{"compound": "Fe3Ge", "space_group": "Pm-3m", "method": "r2SCAN", "D(E) averaged from about 0.2 eV below to about 0.2 eV above EF [states/eV per atom]": 0.392, "average vF [10⁵ m/s]": 5.318, "spin polarization ratio near the Fermi energy [%]": 8.71, "maximum site-projected spin moment [μ_B]": 2.745, "experimental value": "ordered moment = 2.2 μB (for Fe, by magnetisation measurements)"}
{"compound": "CdRhNiIn", "space_group": "F-43m", "method": "r2SCAN", "D(E) averaged from about 0.2 eV below to about 0.2 eV above EF [states/eV per atom]": 0.590, "average vF [10⁵ m/s]": 4.673}
{"compound": "LaCoGe3", "space_group": "I4mm", "method": "HSE06", "D(E) averaged from about 0.2 eV below to about 0.2 eV above EF [states/eV per atom]": 0.269}
{"compound": "SrTi2Pt2", "space_group": "I4/mmm", "method": "MS2", "D(E) averaged from about 0.2 eV below to about 0.2 eV above EF [states/eV per atom]": 0.662}
{"compound": "RuRhGaGe", "space_group": "F-43m", "method": "r2SCAN", "D(E) averaged from about 0.2 eV below to about 0.2 eV above EF [states/eV per atom]": 0.244, "average vF [10⁵ m/s]": 3.773, "direction-averaged Drude plasma frequency [eV]": 3.353, "bulk resistivity × MFP, directional mean [10⁻¹⁶ Ω m²]": 26.26}
{"compound": "YHfPtPd", "space_group": "F-43m", "method": "PBEsol", "D(E) averaged from about 0.2 eV below to about 0.2 eV above EF [states/eV per atom]": 0.801, "average vF [10⁵ m/s]": 4.877, "GH [GPa]": 19.06, "VRH-averaged elastic modulus E [GPa]": 54.71, "C11 [GPa]": 178.9, "C12 [GPa]": 123.2}
{"compound": "Ta3In", "space_group": "P4/mmm", "system": "-2.4% biaxial strain parallel to (100)", "method": "rev-vdW-DF2", "D(E) averaged from about 0.2 eV below to about 0.2 eV above EF [states/eV per atom]": 0.603, "average vF [10⁵ m/s]": 3.503, "strain energy [meV atom⁻¹]": 14.57, "average in-plane stress (tensile positive) [GPa]": -4.927}
{"compound": "TiMnMo", "space_group": "Imma", "method": "PBEsol", "D(E) averaged from about 0.2 eV below to about 0.2 eV above EF [states/eV per atom]": 1.005, "spin polarization ratio near the Fermi energy [%]": 12.57, "GH [GPa]": 56.10, "VRH-averaged elastic modulus E [GPa]": 154.1, "maximum site-projected spin moment [μ_B]": 0.455, "ν (Hill average)": 0.373}
{"compound": "ZrSiC2", "space_group": "Pmn21", "method": "r2SCAN", "D(E) averaged from about 0.2 eV below to about 0.2 eV above EF [states/eV per atom]": 0.166}
{"compound": "TiV2Si2", "space_group": "P4/mbm", "method": "r2SCAN", "D(E) averaged from about 0.2 eV below to about 0.2 eV above EF [states/eV per atom]": 0.330}
{"compound": "Pt6Zn2N", "space_group": "Fm-3m", "method": "r2SCAN-L", "D(E) averaged from about 0.2 eV below to about 0.2 eV above EF [states/eV per atom]": 0.585}
{"compound": "ordered La2Cr2Se0.5S0.5", "space_group": "C2/m", "method": "HISS+SOC", "remark": "not the ground state; doubtful", "D(E) averaged from about 0.2 eV below to about 0.2 eV above EF [states/eV per atom]": 0.342}
{"compound": "LaPtSi", "space_group": "I41md", "system": "-1% biaxial strain in the (001) plane", "method": "HSE06", "D(E) averaged from about 0.2 eV below to about 0.2 eV above EF [states/eV per atom]": 0.461, "strain energy [meV atom⁻¹]": 2.101, "average in-plane stress (tensile positive) [GPa]": -1.602}
{"compound": "ordered Zr0.5Ti1.5OS", "space_group": "P3m1", "system": "cell parameters taken from ZrTi3C2S2", "method": "optB88-vdW", "D(E) averaged from about 0.2 eV below to about 0.2 eV above EF [states/eV per atom]": 0.729}
{"compound": "YCu3Si2", "space_group": "Cmmm", "method": "r2SCAN", "D(E) averaged from about 0.2 eV below to about 0.2 eV above EF [states/eV per atom]": 0.278, "direction-averaged Drude plasma frequency [eV]": 5.113, "bulk resistivity × MFP, directional mean [10⁻¹⁶ Ω m²]": 14.64}
{"compound": "Ti2WCu", "space_group": "Fm-3m", "method": "MS-B86bl", "D(E) averaged from about 0.2 eV below to about 0.2 eV above EF [states/eV per atom]": 0.754, "average vF [10⁵ m/s]": 3.725}
{"compound": "CuAl2-type FeGe2", "system": "+2.4% biaxial strain parallel to (110)", "method": "r2SCAN", "D(E) averaged from about 0.2 eV below to about 0.2 eV above EF [states/eV per atom]": 0.374, "spin polarization ratio near the Fermi energy [%]": -0.47, "maximum site-projected spin moment [μ_B]": 2.189, "strain energy [meV atom⁻¹]": 11.52, "average in-plane stress (tensile positive) [GPa]": 5.266, "experimental value": "unstrained FeGe2 (I4/mcm): ordered moment = 1 μB (for Fe, 4.2 K, approximate)"}
{"compound": "BaAuInGa2", "space_group": "Imm2", "method": "vdW-DF-cx", "D(E) averaged from about 0.2 eV below to about 0.2 eV above EF [states/eV per atom]": 0.395}
{"compound": "LaRh2B2C", "space_group": "I4/mmm", "method": "r2SCAN+D3(BJ)-ATM", "D(E) averaged from about 0.2 eV below to about 0.2 eV above EF [states/eV per atom]": 0.337}
{"compound": "Zr5Si", "space_group": "Cmmm", "system": "on the lattice of Ta5Si", "method": "r2SCAN", "D(E) averaged from about 0.2 eV below to about 0.2 eV above EF [states/eV per atom]": 1.107, "direction-averaged Drude plasma frequency [eV]": 4.664, "bulk resistivity × MFP, directional mean [10⁻¹⁶ Ω m²]": 8.890}
{"compound": "TiNi2P2", "space_group": "P-3m1", "method": "PBEsol", "remark": "doubtful: the average over energy may be far from the value at the Fermi level itself, and can even change the other way", "D(E) averaged from about 0.2 eV below to about 0.2 eV above EF [states/eV per atom]": 0.790}
{"compound": "ZnRuAs", "space_group": "P4/nmm", "method": "HSEsol", "D(E) averaged from about 0.2 eV below to about 0.2 eV above EF [states/eV per atom]": 0.325, "GH [GPa]": 75.80, "VRH-averaged elastic modulus E [GPa]": 196.0, "C11 [GPa]": 276.8, "C12 [GPa]": 100.7, "C13 [GPa]": 93.74}
{"compound": "Ag3BiS4", "space_group": "C2/m", "system": "on the lattice of Ag3BiSe4", "method": "PBEsol", "D(E) averaged from about 0.2 eV below to about 0.2 eV above EF [states/eV per atom]": 0.377}
{"compound": "BaMgPd2Zn2", "space_group": "P-3m1", "system": "+0.5% biaxial strain parallel to (11-20)", "method": "r2SCAN", "D(E) averaged from about 0.2 eV below to about 0.2 eV above EF [states/eV per atom]": 0.407, "strain energy [meV atom⁻¹]": 0.162, "average in-plane stress (tensile positive) [GPa]": 0.327}
{"compound": "TiAuAl2", "space_group": "P4/mmm", "method": "WC", "D(E) averaged from about 0.2 eV below to about 0.2 eV above EF [states/eV per atom]": 0.478, "average vF [10⁵ m/s]": 4.901}
{"compound": "W2PtPd3", "space_group": "Pmm2", "method": "r2SCAN", "D(E) averaged from about 0.2 eV below to about 0.2 eV above EF [states/eV per atom]": 0.538}
{"compound": "TaAu", "space_group": "Cmme", "method": "LDA", "D(E) averaged from about 0.2 eV below to about 0.2 eV above EF [states/eV per atom]": 0.685, "average vF [10⁵ m/s]": 4.901}
{"compound": "LaCu2GeSi", "space_group": "I4mm", "method": "vdW-DF3-opt2", "D(E) averaged from about 0.2 eV below to about 0.2 eV above EF [states/eV per atom]": 0.283}
{"compound": "YV2Ga2", "space_group": "I4/mmm", "method": "r2SCAN+SOC", "D(E) averaged from about 0.2 eV below to about 0.2 eV above EF [states/eV per atom]": 0.902}
{"compound": "hexagonal FeGe", "method": "HISS", "D(E) averaged from about 0.2 eV below to about 0.2 eV above EF [states/eV per atom]": 0.256, "spin polarization ratio near the Fermi energy [%]": 11.36, "maximum site-projected spin moment [μ_B]": 2.995, "experimental value": "ordered moment = 1.5 μB (B35-type hexagonal kagome (CoSn type), single crystal, for Fe, neutron scattering)"}
{"compound": "SmIrPt", "space_group": "Imma", "method": "PBEsol", "D(E) averaged from about 0.2 eV below to about 0.2 eV above EF [states/eV per atom]": 3.707, "spin polarization ratio near the Fermi energy [%]": 88.52, "maximum site-projected spin moment [μ_B]": 5.545}
{"compound": "TaW2", "space_group": "Fd-3m", "system": "on the lattice of TaV2", "method": "PBEsol", "D(E) averaged from about 0.2 eV below to about 0.2 eV above EF [states/eV per atom]": 0.925, "direction-averaged Drude plasma frequency [eV]": 4.207, "bulk resistivity × MFP, directional mean [10⁻¹⁶ Ω m²]": 8.682}